DFT results

When PtOSe [P3m1] is calculated with r²SCAN+rVV10, the elastic constant C44 is 42.05 GPa. We ran PBEsol on rhombohedral ordered Ge1.5Si1.5N4 [R-3m, no. 166] and found that its hole mass (harmonic mean over directions) is 0.818 m_e. We ran HSE06@PBE on the (010) facet of orthorhombic MgSiN2 [Pna21, no. 33] (film thickness 16.2 Å) (remark: doubtful: the k-points may have missed a band edge, or a crossing of bands) and found that its ionization potential is 6.43 eV. We ran PET-OMat-S (machine-learned potential) on hexagonal FeCo2 [P-6m2, no. 187] and found that its volume is 10.0 Å³ per atom. We ran PBEsol on orthorhombic ordered Mg0.75Zn0.25S0.5Se0.5 [Fmm2, no. 42] and found that its density is 3.201 g/cm³, its mean distance to the nearest neighbour is 2.415 Å, its lattice constant a is 8.075 Å, its lattice constant b is 8.120 Å, its lattice constant c is 11.40 Å and its mean distance from Zn to its 4 nearest neighbours is 2.395 Å. We ran PBEsol on Mg2CdZn3O6 [R3] and found that its volume is 12.5 Å³ per atom. When the (110) facet of tetragonal TaTe4 [P4/mcc, no. 124] (film thickness 18.4 Å) is calculated with PBEsol, the mean distance to the nearest neighbour is 2.838 Å, the distance between the film's outermost nuclei is 17.69 Å and the shortest distance between two atoms is 2.792 Å. When the (111) facet of L12 WCo3 (film thickness 4.1 Å) is calculated with EAM (force field), the surface energy is 1.79 J/m². When tetragonal PdAu2Cu5 [P4/mmm, no. 123] is calculated with vdW-DF-cx, the formation energy is -0.06 eV per atom. Experiment gives the (110) surface of ZnS (F-43m) an electron affinity of 3.8 eV ((110) face, photoemission ionisation energy minus band gap). When the (110) facet of zinc-blende ZnS [F-43m, no. 216] (film thickness 17.0 Å) is calculated with PBEsol+D3(BJ), the electron affinity is 3.78 eV. We ran PBE+D3(BJ) on the point defect P_Se in 1T-TaSe2 [P-3m1, no. 164] (12.5% P doping, -2.25% biaxial strain in the (0001) plane) and found that its density of states within about 0.4 eV of the Fermi level is 0.442 states/eV per atom. We ran PBEsol on monoclinic NaSc2AgO4 [C2/m, no. 12] and found that its calculated smallest direct gap is 2.827 eV. When the (0001) surface of CaMg2Sb2 [P-3m1] (22.4 Å film) is calculated with PET-MAD-S 1.6 (machine-learned potential), the surface energy is 0.59 J/m². When the (010) facet of orthorhombic PbF2 (film thickness 7.8 Å) is calculated with PBEsol (remark: doubtful: it includes the strain energy of another functional's geometry), the surface energy is 0.43 J/m². When the (100) facet of orthorhombic PtNiGe2 [Pmn21, no. 31] (film thickness 7.3 Å) is calculated with PW91, the calculated band gap is 0.00 eV. When the (11-20) surface of CdZnS2 [P3m1] (7.9 Å film) is calculated with PBE0@PBE, the ionization potential is 7.25 eV. When GaAlS3 [R3c] is calculated with PBEsol, the static dielectric constant is 19.7. When the (100) facet of MnP-type WP [Pnma, no. 62] (film thickness 5.8 Å) is calculated with PBE, the mean distance to the nearest neighbour is 2.439 Å, the distance between the film's outermost nuclei is 4.643 Å and the shortest distance between two atoms is 2.386 Å. When rhombohedral YInN2 [R-3m, no. 166] is calculated with PBE, the calculated widest gap near the Fermi level is 1.671 eV and the calculated gap between filled and empty levels is 1.671 eV. We ran r2SCAN on rhombohedral ordered InP0.5As0.5 [R3m, no. 160] and found that its lattice constant a is 4.248 Å and its lattice constant c is 41.63 Å. We ran SevenNet-l3i5 (machine-learned potential) on the neutral point defect V_In (next to 6 In and 6 Ti) in hexagonal ZrTiInN [P-6m2, no. 187] (32-atom cell, chemical potentials of the pure elements) and found that its formation energy is 1.87 eV. When monoclinic Ta2NbVO10 [Pm, no. 6] is calculated with CHGNet 0.3.0 (machine-learned potential), the highest zone-centre vibration of the computed cell is 859.6 cm⁻¹ and the energy of mixing from TaVO5 and TaNbO5 in the Pmn21 structure is -3.053 meV/atom. When rhombohedral ordered Sn0.2Ge0.2Si0.6 [R3m, no. 160] is calculated with PBE, the density of states within about 0.4 eV of the Fermi level is 0.057 states/eV per atom. When the (110) facet of orthorhombic TiVSi4 [F222, no. 22] (film thickness 6.1 Å) is calculated with PBE, the density of states within about 0.2 eV of the Fermi level is 0.865 states/eV per atom. When a neutral Ba vacancy in Ba2CaOsO6 [Fm-3m] (30-atom cell, from the pure elements) is calculated with LDA (remark: doubtful), the formation energy is 6.25 eV. When Si substituting for In in HgInGaTe4 [I-4] (1 in 5) is calculated with r2SCAN, the calculated widest gap near the Fermi level is 0.957 eV and the calculated gap between filled and empty levels is 0.000 eV. We ran LDA on monoclinic ordered K0.5Li0.5TaO3 [C2, no. 5] and found that its calculated band gap is 4.16 eV. We ran PBEsol on trigonal GeSi4C [P3m1, no. 156] and found that its volume is 17.3 Å³ per atom. As measured, LaTl3 (Pm-3m) has a formation enthalpy of -181 kJ/mol (AuCu3 type, 298 K, calorimetry). We ran SevenNet-0 (machine-learned potential) on AuCu3-type LaTl3 and found that its formation energy is -0.37 eV per atom. We ran PET-OMat-S (machine-learned potential) on the point defect Nb_Zr in tetragonal ordered PbZr0.5Ti0.5O3 [P4mm, no. 99] (1 of 4 replaced) and found that its substitution energy is 2.04 eV. We ran vdW-DF-C09 on a freestanding sheet of rhombohedral SbVN2Cl2 [R3m, no. 160] (layer count 1) and found that its net magnetic moment is 0.04 μB per atom. When the (10-10) facet of hexagonal ZrSiC2 [P63mc, no. 186] (film thickness 14.2 Å) is calculated with PBE0@PBE, the electron affinity is 2.51 eV.